Simulation summary

With r2SCAN, we obtain for the (11-20) surface of Co2Ag2Cu in R3m (8.0 Å film) a net magnetic moment μ of 0.76 μB/atom.

Calculations on a sheet of monoclinic Hf2Ti2VSe10 in C2/m, #12 (2 layers) with r²SCAN+D3(BJ)-ATM yield a net magnetic moment μ of 0.09 μB/atom.

With PBEsol, we obtain for cubic In3Se4 in Fd-3m, #227 a formation energy per atom of -0.45 eV/atom.

With HSE06, we obtain for a Mg substitutional on Zn (Mg_Zn) (site 2 of 2) in hexagonal Sr4Pd5Zn3 in P-6m2, #187 (1 in 9) a density of states within about 0.4 eV of the Fermi energy of 0.316 states/eV per atom.

With HSE06, we obtain for a (001)-oriented monoclinic lanthanum diarsenide surface in P2_1/c, #14 (15.2 Å film) an E_vac − E_CBM of 3.18 eV.

Calculations on an Ag substitutional on Cu (Ag_Cu) in wurtz-stannite MgCu2SiS4 (1 in 8) with r2SCAN yield a substitution energy E_sub of 0.42 eV.

Calculations on orthorhombic ZrNiGe in Pnma, #62 with GAM yield a calculated bandgap energy of 0.00 eV.

With HSE06, we obtain for VSn2O6 in C2/m a hole effective mass (harmonic mean over directions) of 1.671 m_e, a maximum site-projected spin moment of 0.874 Bohr magnetons and a formation energy referenced to the C2/m phases of SnO2 and VO2 of 13.94 meV/atom.

Calculations on a neutral Rh vacancy in CaMg8Rh4 in C2/m (26-atom cell) with r2SCAN yield an average outward displacement of the defect's nearest neighbors of 0.046 angstrom and a maximum host-atom displacement of 0.133 angstrom.

With r2SCAN, we obtain for the (110) surface of Cs2Ga2As2O in C2/m (7.6 Å film) an E_vac − E_CBM of 1.44 eV.

Calculations on a (100)-oriented tetragonal Ca6AuAg surface in I4/mmm, #139 (13.0 Å film) with r²SCAN+D3(BJ)-ATM yield a γ_surf of 0.64 J m-2.

With PBEsol, we obtain for monoclinic indium niobate in P2/c, #13 a cell volume per atom of 12.0 Å³ per atom. Measurements on it find a volume of 11.96 Å³/atom (diffraction).

Calculations on an Au substitutional (Au_Al) in hcp aluminum (1 in 36) with PBEsol (remark: doubtful) yield a density of states within about 0.4 eV of the Fermi energy of 0.382 states/eV per atom.

Calculations on a Co substitutional on Ni (Co_Ni) in tetragonal NbNi2Si2 in I4/mmm, #139 (1 in 10) with LDA (remark: doubtful: it includes the strain energy of another functional's geometry) yield a substitution energy E_sub of 0.18 eV.

Calculations on Ni substituting for Pd in PdGa5 in I4/mcm (1 in 4) with PBEsol (remark: doubtful) yield a density of states within about 0.4 eV of the Fermi energy of 0.250 states/eV per atom.

Calculations on orthorhombic Fr2Li2ZnHgSe4 in C222, #21 with DD-r²SCANH yield a calculated bandgap energy of 2.45 eV.